Simulation summary

HSE06+D3(BJ) predicts that orthorhombic silicon phosphide has a calculated E_g of 1.86 eV. When SiP (Cmc21) is measured, the band gap is 1.71 eV.